Computed values

| compound | symmetry | case | experiment | method | remark | result |
|---|---|---|---|---|---|---|
| NbTa₂HfC₄ | I4/mmm, No. 139 | - | - | PET-MAD-S 1.6 (machine-learned potential) | - | volume 11.4 Å³ per atom |
| LiAgCl₂ | R3̄m, No. 166 | -1% uniaxial strain along [0001] | - | GGA-PBEsol | without LO-TO splitting | maximum zone-center phonon frequency (no LO-TO splitting) 277 cm-1 |
| dilithium oxide (Li₂O) | Fm3̄m, No. 225 | +1% biaxial strain in the (111) plane | unstrained Li2O (Fm-3m): volume = 8.26 Å³/atom (diffraction) | PBE+D3(BJ) | - | volume 7.8 Å³ per atom |
| Al₃Ni₂Ag | P2/m, No. 10 | - | - | r²SCAN | - | volume 13.3 Å³ per atom |
| Pb₂CGe | P4̄m2, No. 115 | - | - | GGA-PBE | doubtful | average electron speed at the Fermi level 4.058 10⁵ m/s |
| Ru₆MoNb | P4/mmm, No. 123 | +3% biaxial strain in the (001) plane, other dimensions held | - | rev-vdW-DF2 | - | electronic DOS in a window of about ±0.2 eV centered on the Fermi energy 1.151 states/eV per atom; strain-induced change in total energy 48.54 meV per atom; average in-plane stress (σxx + σyy)/2 (tensile > 0) 16.87 GPa |
| NiPd₅Ge₃ | Amm2, No. 38 | - | - | GGA-PBE | - | electronic DOS in a window of about ±0.2 eV centered on the Fermi energy 0.232 states/eV per atom |
| InNbSr₂O₆ | Fm3̄m, No. 225 | - | - | LDA (VWN) | - | calculated lowest direct band-gap energy E_dir 3.615 eV |
| elemental silicon-III | - | - | - | GGA-PBE | - | lowest optical phonon frequency at Γ (imaginary shown as negative) 155.4 cm-1 |
| Na6AsPSe8 | P-4 | +1.5% biaxial strain in the (001) plane | - | GGA-PBE | - | strain-induced change in total energy 0.996 meV per atom; average in-plane stress (σxx + σyy)/2 (tensile > 0) 0.496 GPa |
| AlRhIr | P3m1, No. 156 | - | - | GGA-PBEsol | - | ρ 13.01 g/cc; average nearest-neighbour interatomic distance 2.541 Å; cell parameter a 2.752 Å; c-axis length 6.271 Å; average nearest-neighbor distance at the 12-coordinate Ir site 2.714 Å |
| ordered CdS₀.₅Se₀.₅ | P4/mmm, No. 123 | +0.8% uniaxial strain along [001] | - | HSEsol | - | calculated energy band gap 0.27 eV |
| Al₂Ir | I4/mmm, No. 139 | - | - | r²SCAN+rVV10 | - | volume 14.1 Å³ per atom |
| AuLiTe | Fddd, No. 70 | -1.5% uniaxial strain along [010] | - | GGA-PBE | - | volume 26.9 Å³ per atom |
| Co₆Fe | R3̄m, No. 166 | +1.5% biaxial strain in the (0001) plane, other dimensions held | - | GGA-PBEsol | - | calculated energy band gap 0.00 eV |
| CuMnHf2F11 | C2/m | - | - | PBE+U | - | formation energy from the elements -3.54 eV atom⁻¹ |
| W₄V₃N₇ | P3m1, No. 156 | -1.6% uniaxial strain along [0001] | - | GGA-PBEsol | - | electronic DOS in a window of about ±0.4 eV centered on the Fermi energy 0.414 states/eV per atom; strain-induced change in total energy 5.740 meV per atom; uniaxial stress σ (positive in tension) -12.10 GPa |
| Sc₂YLaO₆ | P4/mmm, No. 123 | - | - | HSE | - | calculated lowest direct band-gap energy E_dir 4.036 eV |
| ordered MoSe₀.₅S₁.₅ | - | two-dimensional crystal, +1.6% uniaxial strain along a shortest lattice vector, other dimensions held | - | GGA-PBE | - | harmonic mean of the directional hole effective masses 2.786 m_0 |
| Al₆P₅As | P3m1, No. 156 | at 1 GPa | - | rSCAN | - | harmonic mean of the directional hole effective masses 0.410 m_0 |
| BiPb₂ScO₆ | Imm2, No. 44 | - | - | RPBE | - | harmonic mean of the directional hole effective masses 1.007 m_0 |
| MgCaAsI | Pmm2, No. 25 | - | - | GGA-PBE | - | volume 37.3 Å³ per atom |
| TiMg₂SiO₆ | R3̄, No. 148 | R-3 order with 0% unlike pairs | - | DFT-LDA | doubtful: it includes the strain energy of another functional's geometry | formation energy from the elements -3.17 eV atom⁻¹ |
| zinc-blende ZnO | - | - | band gap = 3.27 eV (zinc blende) | HSE06@PBE | - | calculated energy band gap 2.40 eV |